DFT results

| Formula | Space group | experiment | Theory | Average volume per atom [Å³/atom] |
|---|---|---|---|---|
| Ba2PuO2(PO4)2 | C2/m | - | r2SCAN+U | 15.6 |
| Sc3ZnGa | Cmcm | - | r2SCAN | 19.8 |
| AlIn2Sc9 | P4/mmm | - | r2SCAN | 22.8 |
| trigonal C3Na4O11U | - | volume = 12.74 Å³/atom (293 K, diffraction) | r2SCAN | 12.7 |
| Mn5Pd6Zn | Immm | - | r2SCAN | 14.6 |
| Br5KNOOs | P-1 | - | r2SCAN+rVV10 | 28.8 |
| CaRbS4V | P21/m | - | r2SCAN+rVV10 | 26.0 |
| C18H20N4O8 | P-1 | - | r2SCAN+rVV10 | 8.9 |
| Er2K3SbTe6 | C2/m | - | r2SCAN+rVV10 | 34.6 |
| BaIn6Ir4 | I-42m | - | r2SCAN | 22.5 |
| C5H11F4N2P | P-1 | volume = 8.93 Å³/atom (173 K, diffraction) | r2SCAN+rVV10 | 8.2 |
| I6LiNaU | P-31c | - | r2SCAN+U | 40.0 |
| F6InNi | P-1 | - | r2SCAN+U | 12.3 |
| Ti4W | P21/m | - | r2SCAN | 16.9 |
| Sc2HfIr2 | P-3m1 | - | r2SCAN | 19.7 |
| As3Na5Si | P21/c | volume = 23.03 Å³/atom (diffraction) | r2SCAN | 22.7 |
| Be3NbPt4 | P4/mmm | - | r2SCAN | 12.5 |
| ordered HfGe0.5Si0.5 | P21/m | - | r2SCAN | 17.4 |
| Au5Ca6Pd | Cmmm | - | r2SCAN | 23.1 |
| HfNi5Ge | P4/mmm | - | r2SCAN | 12.8 |
| Al2Ga2Y | I4/mmm | - | r2SCAN | 18.8 |
| TaTi2Zn3 | P4/mmm | - | r2SCAN | 15.5 |
| ordered K0.5Li0.5CuTe | C2/m | - | r2SCAN | 24.4 |
| BaBr4Li2 | I-42d | - | r2SCAN+rVV10 | 29.6 |
| B4Fe4ScY | P4/mmm | - | r2SCAN | 11.2 |
| AlGaS3 | P21/m | - | r2SCAN+rVV10 | 20.9 |
| NbNiO4 | P2/c | - | r2SCAN+U | 10.4 |
| O5ScSr2Zn | Cmc21 | - | r2SCAN | 13.3 |
| In9Ni4Sm11 | Cmmm | - | r2SCAN | 24.8 |
| ordered Ag3In0.5Ga0.5 | P4/mmm | - | r2SCAN | 17.6 |
| Ba2CeZnSe5 | Cmc21 | - | r2SCAN+rVV10 | 29.1 |
| Ag4GaAl | P-1 | - | r2SCAN | 16.7 |